DFT results

crystal & symmetry & case & theory & remark & result & experimental value \\
\hline
Sr3Y2MoO9 & P-3m1, No. 164 & - & B1WC & - & computed lowest direct bandgap 3.233 eV & - \\
KBrI6 & R-3m, No. 166 & - & DFT (r2SCAN) & doubtful: it relaxed to a cell whose proportions differ from the given one's by over 8% & computed lowest direct bandgap 1.574 eV & - \\
Nb2O5 & P-1, No. 2 & - & DD-RSH-CAM & - & computed lowest direct bandgap 5.512 eV & Nb2O5 (orthorhombic, Pbam): band gap 3.5 eV \\
AlGa3Si4O14 & P1 & - & DFT (PBEsol) & - & computed lowest direct bandgap 4.116 eV & - \\
C6H12As2O8 & P-1, No. 2 & - & DD-r2SCANH & - & computed lowest direct bandgap 5.380 eV & - \\
In8Al2P8BiSb & Pm, No. 6 & (010) in-plane biaxial strain of +1% & hybrid DFT (HSE06) & - & computed lowest direct bandgap 0.419 eV & - \\
CH4N2O & P4/nmm & - & HSE06+D3(BJ) & - & computed lowest direct bandgap 6.327 eV & - \\
AlGa4NP4 & P1, No. 1 & - & DD-RSH-CAM & - & computed lowest direct bandgap 2.453 eV & - \\
CuAgCdGeSe2Te2 & P1, No. 1 & - & hybrid DFT (HSE06) & - & computed lowest direct bandgap 0.686 eV & - \\
NbVO5 & P4/nmm, No. 129 & +1% strain applied along the [001] axis & evGW@r2SCAN & - & computed lowest direct bandgap 4.083 eV & - \\
calcite-type FeBO3 & - & +1% strain applied along the [0001] axis & DFT-LDA & - & computed lowest direct bandgap 0.766 eV & - \\
MgZn4SSe4 & R3m & -0.75% biaxial strain in the (10-10) plane & hybrid DFT (HSE06) & - & computed lowest direct bandgap 2.615 eV & - \\
SnS2 & R-3m, No. 166 & (10-10) in-plane biaxial strain of +1.5% & HSE06+D3(BJ) & - & computed lowest direct bandgap 2.522 eV & unstrained SnS2 (P-3m1): smallest direct gap 2.88 eV (optical measurement) \\
Pb5CdTe6 & P-3m1, No. 164 & external pressure of 2 GPa & PBE0-1/3 & - & computed lowest direct bandgap 1.996 eV & - \\
orthorhombic PbZrO3 & - & - & hybrid DFT (HSE06) & - & computed lowest direct bandgap 3.920 eV; hole effective mass m_h* harmonically averaged over directions 0.641 m_0 & - \\
OF2 & Pnma, No. 62 & - & HSEsol & - & computed lowest direct bandgap 5.338 eV & - \\
SnS2O8 & C2/m, No. 12 & - & hybrid DFT (HSE06) & - & computed lowest direct bandgap 4.872 eV & - \\
Rb2AsSiH & P21/m, No. 11 & - & hybrid DFT (HSE06) & - & computed lowest direct bandgap 1.164 eV & - \\
In2S3 & R-3c, No. 167 & [11-20]–[1-100] shear strain: +1.8% & DFT-LDA & - & computed lowest direct bandgap 0.396 eV & unstrained In2S3 (β, I41/amd): smallest direct gap 2.03 eV (300 K, optical) \\
Y2NbVO8 & I-4m2, No. 119 & (110) in-plane biaxial strain of +1% & DD-RSH-CAM & - & computed lowest direct bandgap 6.561 eV & - \\
Mg2Pb3Se3S2 & Imm2, No. 44 & - & hybrid DFT (HSE06) & - & computed lowest direct bandgap 1.426 eV & - \\
BaSrO2 & P-6m2, No. 187 & -1% strain applied along the [11-20] axis & HSE06@PBE & - & computed lowest direct bandgap 4.467 eV & - \\
Ta2O5 & Cmmm, No. 65 & relaxed from Cmmm & TPSS & - & computed lowest direct bandgap 2.818 eV & Ta2O5 (Amm2): band gap 4.0 eV (powder, diffuse reflectance) \\
BaSrCd4O6 & C2/m, No. 12 & - & hybrid DFT (HSE06) & - & computed lowest direct bandgap 2.311 eV & - \\